First-principles data

DFT-LDA gives AuBi [P3m1] (remark: doubtful: it includes the strain energy of another functional's geometry) a formation energy of 0.15 eV per atom.

AM05 gives In5SbAs4 [I-4m2] (remark: doubtful: it includes the strain energy of another functional's geometry) a formation energy of -0.18 eV per atom.

DFT-LDA predicts that CrNbO4 [Cmmm] has a formation energy of -2.74 eV per atom.

DFT (PBEsol) predicts that C49 HfSi2 has a formation energy of -0.67 eV per atom.

PET-OMat-S (machine-learned potential) predicts that Sn2Si2Ge3C [Fmm2] has a formation energy of 0.25 eV per atom.

vdW-DF-C09 predicts that ZrSi5N8 [Pm] (remark: doubtful: it includes the strain energy of another functional's geometry) has a formation energy of -1.32 eV per atom.

r2SCAN meta-GGA gives LaZn2 [P6/mmm] a formation energy of -0.37 eV per atom. Experimentally, LaZn2 (Imma) has a formation enthalpy of -101 kJ/mol (give or take 0.061, at 298 K, by solution calorimetry in tin).

DFT (PBE) predicts that B19 TiPt has a formation energy of -0.93 eV per atom.

DFT (PBE) predicts that Co2Cu2InGa [P-6m2] has a formation energy of 0.09 eV per atom.

vdW-DF-cx predicts that In2Al2P3Sb [Amm2] has a formation energy of -0.26 eV per atom.

rev-vdW-DF2 gives Hg2SSe [Amm2] a formation energy of 0.01 eV per atom.

r2SCAN meta-GGA predicts that Ca2MgOsO6 [Fm-3m] (remark: doubtful: it includes the strain energy of another functional's geometry) has a formation energy of -2.39 eV per atom.